DFT results

Na (001) in Pm-3n, no. 223, 14.1 Å thick layer | EAM (force field) | surface energy 0.2 J/m² [experiment: Na (Im-3m): mean surface energy = 0.28 J/m²]
Cs2CrFeCl6 in C2/m | LDA+U | largest spin moment on one atom 3.709 μB
SnGe2SeTe2 in P3m1 | PET-OMat-S (machine-learned potential) | elastic constant C44 21.21 GPa | Poisson's ratio (Hill average) 0.256 | longitudinal speed of sound in a polycrystal 3.006 km/s | transverse speed of sound in a polycrystal 1.723 km/s | elastic Debye temperature 186.5 K
CuGaOS (11-20) in P3m1, no. 156, 6.9 Å thick layer | PBEsol+D3(BJ) (remark: doubtful) | density of states within about 0.2 eV of the Fermi level 0.225 states/eV per atom
Si2P2O (010) in Cmc21, no. 36, 6.4 Å thick layer | DFT (PBE) | ionization potential 5.4 eV
Mg2ZnO3 in P21/m, no. 11 | r2SCAN meta-GGA | theoretical band gap 3.9 eV
Bi2Te2S in R3m, no. 160, nanosheet, thickness 1 layer | PBE+D3(BJ) (remark: doubtful) | hole mass (harmonic mean over directions) 0.676 m_e
SiC in P3m1, P substituting for C (site 5 of 5), 1 in 20 | DFT (PBEsol) | lattice constant a 3.111 Å | lattice constant c 12.71 Å | mean distance from the doped site to its 4 nearest neighbours 2.148 Å | change in volume per atom 2.955 %
Pb4SnTe5 in R-3m | optB88-vdW | theoretical band gap 0.6 eV [experiment: Pb0.8Sn0.2Te (alloy, Fm-3m): band gap = 0.21 eV (300 K, p-type, near-surface region, from extrapolation of capacitance curve, electrolyte capacitance-voltage)]
HfC, (001) thin film, thickness ≈ 14 Å | DFT (PBE) | density of states within about 0.2 eV of the Fermi level 0.128 states/eV per atom
Pb5S4Te (100) in C2/m, no. 12, 12.4 Å thick layer | DFT (PBE) | electron affinity 3.8 eV
Ga2Al2C3 (11-20) in R-3m, no. 166, 8.4 Å thick layer | DFT (PBE) | ionization potential 4.8 eV
Au4PbSiP2Sb2 in Amm2 | DFT (PBE) (remark: doubtful: it includes the strain energy of another functional's geometry) | energy of mixing from Au2PbPSb and Au2SiPSb in the Amm2 structure 35.81 meV/atom
RuNiGe4 in R-3m, no. 166 | r2SCAN meta-GGA | density of states within about 0.4 eV of the Fermi level 0.452 states/eV per atom
In2SeS in P-6m2, no. 187, neutral vacancy on the selenium sublattice, 32-site supercell, all Δμ = 0 relative to the elemental phases | PET-OMAD-S (machine-learned potential) (remark: doubtful: it includes the strain energy of another functional's geometry) | defect formation energy 2.2 eV
graphite (C) in P63/mmc, no. 194, nanosheet, thickness 1 layer | optB88-vdW | work function 4.5 eV [experiment: C (monolayer graphene, P63/mmc): work function = 4.62 eV (monolayer, photoemission low kinetic energy cutoff)]